First-principles data

formula	space group	case	method	remark	result	measured
B1 PbSe	-	-1% (111) biaxial strain	PET-MAD-S 1.6 (machine-learned potential)	-	average volume per atom 29.4 A^3/atom	unstrained PbSe (Fm-3m): volume 28.67 Å³/atom (298 K, diffraction)
D022-Ga3Ti	I4/mmm, #139	-	r²SCAN	-	ΔEf -0.40 eV atom⁻¹	-
HfNi2Ga	Fm-3m	-	DFT-LDA	-	average volume per atom 13.1 A^3/atom	volume 13.81 Å³/atom (diffraction)
BiNiSe	P2_13, #198	-	PET-OMAD-S (machine-learned potential)	-	B0 95 GPa	-
rhombohedral FLaO	R-3m, #166	-	GGA-PBEsol	-	average volume per atom 15.6 A^3/atom	volume 15.96 Å³/atom (diffraction)
rock-salt SSr	-	strained +3% in shear between [001] and [110]	GGA-PBEsol	-	⟨dNN⟩ 2.984 Å; shortest Sr–neighbor distance in the first coordination shell 2.984 Å; longest Sr bond length in the first coordination shell 2.984 Å	-
InP	-	P = 6 GPa	GLLB-SC	-	effective mass of electrons 0.11 m0	InP (zincblende, F-43m) at ambient pressure: electron mass 0.077 m_e (300 K)
A15 Nb3Sb	-	-	r²SCAN	-	average volume per atom 18.4 A^3/atom	volume 18.19 Å³/atom (diffraction)
AlBP2	P-4m2, #115	-	DFT-LDA	without LO-TO splitting	highest Γ-point phonon frequency 680 cm^-1	-
N2SiZn	R-3m, #166	+1.6% biaxial strain in (0001), no Poisson relaxation	GGA-PBEsol	-	effective mass of electrons 0.43 m0	-
CSiW	I4mm, #107	-	GGA-PBEsol	-	in-plane ρ0 × λ (⊥ c) 10.12 10⁻¹⁶ Ω m²; c-axis resistivity scaling figure of merit (ρ0λ) 8.981 10⁻¹⁶ Ω m²	-
Ag2Cd	R-3m, #166	-	MACE-MPA-0 (machine-learned potential)	-	ΔEf -0.03 eV atom⁻¹	-
rock-salt AsY	-	-	GGA-PBEsol	-	aggregate compressional wave velocity VP 5.232 km s⁻¹; transverse sound velocity vt of the polycrystalline aggregate 3.102 km s⁻¹; Debye temperature ΘD from the average sound velocity 355.8 K	-
AuIn2	Fm-3m	+3% biaxial strain in the (111) plane, other dimensions held	r²SCAN	-	near-Fermi-level density of states (DOS, window half-width ≈ 0.2 eV) 0.349 states/eV per atom; average band velocity magnitude at EF 11.64 10⁵ m/s; mean biaxial stress (tension positive) 3.820 GPa	-
InLiSi	F-43m, #216	-	GGA-PBEsol	-	VRH shear modulus G 42.64 GPa; Hill-averaged Young's modulus 101.7 GPa; C11 102.8 GPa; C12 31.08 GPa; C44 47.88 GPa; polycrystalline Poisson's ratio ν (Hill average) 0.192	-
stishovite (O2Si)	-	P = 8 GPa	GGA-PBEsol	-	effective mass of electrons 0.46 m0	O2Si (amorphous): electron mass 0.5 m_e (film, tunnelling effective mass, thermally grown thin oxide, Fowler-Nordheim tunnelling)
2H-SZn	-	-0.75% (0001) biaxial strain	Stillinger-Weber (force field)	-	average volume per atom 19.6 A^3/atom	unstrained SZn (P63mc): volume 19.81 Å³/atom (diffraction)
ordered CsI0.5Br0.5	P4/mmm, #123	-	GGA-PBEsol	-	VRH shear modulus G 8.52 GPa; Hill-averaged Young's modulus 21.25 GPa; maximum phonon frequency at Γ (simulation cell) 83.58 cm^-1; E_mix (ref. CsBr and CsI, both Pm-3m) 15.23 meV per atom; polycrystalline Poisson's ratio ν (Hill average) 0.247; aggregate compressional wave velocity VP 2.342 km s⁻¹	-
InNaSe2	R-3m, #166	-	DFT-LDA	doubtful: it includes the strain energy of another functional's geometry	ΔEf -0.81 eV atom⁻¹	-
AlAsIn2P2	P3m1, #156	-	MACE-MPA-0 (machine-learned potential)	-	lowest zone-centre optic mode frequency (negative when imaginary) 51.14 cm^-1	-
NiAs-type CuSn	P6_3/mmc, #194	uniaxial strain ε = -1% along [0001]	PW91	-	average volume per atom 19.4 A^3/atom	unstrained CuSn (P63/mmc): volume 19.33 Å³/atom (diffraction)
AsLuO3	R-3c, #167	-	GGA-PBEsol	-	lowest zone-centre optic mode frequency (negative when imaginary) -304.9 cm^-1	-
rhombohedral Bi	R-3m	at 2 GPa	PET-OMAD-S (machine-learned potential)	-	C44 21.93 GPa; polycrystalline Poisson's ratio ν (Hill average) 0.344; aggregate compressional wave velocity VP 2.493 km s⁻¹; transverse sound velocity vt of the polycrystalline aggregate 1.217 km s⁻¹; Debye temperature ΘD from the average sound velocity 127.4 K	Bi (R-3m) at ambient pressure: C44 11.51 GPa (290 K, ultrasonic pulse echo overlap), longitudinal speed of sound 2.18 km/s (polycrystal, 293 K), transverse speed of sound 1.1 km/s (polycrystal, 293 K), Debye temperature 120 K (compiled low-temperature limit); Bi (α-As type, R-3m) at ambient pressure: Poisson's ratio 0.33
zinc-blende BP	F-43m	-	GGA-PBE	-	calculated Eg 1.22 eV	band gap 2.0 eV (300 K)
MgPt	P-6m2, #187	-	DFT-LDA	-	near-Fermi-level density of states (DOS, window half-width ≈ 0.2 eV) 0.460 states/eV per atom; average band velocity magnitude at EF 8.051 10⁵ m/s	-
AsGa	-	P = 2 GPa	PET-OMat-S+D3(BJ) (machine-learned potential)	-	average volume per atom 22.3 A^3/atom	AsGa (F-43m) at ambient pressure: volume 22.59 Å³/atom (diffraction)
AlBN2	P-4m2, #115	+4.5% (001) biaxial strain	GGA-PBEsol	-	B0 216 GPa	-
wurtzite CdS	-	P = 4 GPa	GGA-PBEsol	-	effective mass of electrons 0.13 m0	CdS (P63mc) at ambient pressure: electron mass 0.21 m_e (average weighted mass)
ordered In0.25Ga0.75P	P-4m2, #115	-	GGA-PBEsol	-	C13 58.16 GPa; C33 123.9 GPa; C44 58.68 GPa; polycrystalline Poisson's ratio ν (Hill average) 0.256; Vickers hardness (empirical model) 6.973 GPa; aggregate compressional wave velocity VP 5.688 km s⁻¹	-
wurtzite BeTe	P63mc	-	SCAN	-	average volume per atom 22.4 A^3/atom	-
B2 AlCo	Pm-3m, #221	-	optB88-vdW	-	average volume per atom 11.4 A^3/atom	-
BInN2	P-4m2, #115	+0.5% (001) biaxial strain	GGA-PBEsol	-	C33 417.5 GPa; C44 118.9 GPa; strain energy 0.463 meV per atom; mean biaxial stress (tension positive) 1.739 GPa; polycrystalline Poisson's ratio ν (Hill average) 0.275; aggregate compressional wave velocity VP 7.549 km s⁻¹	-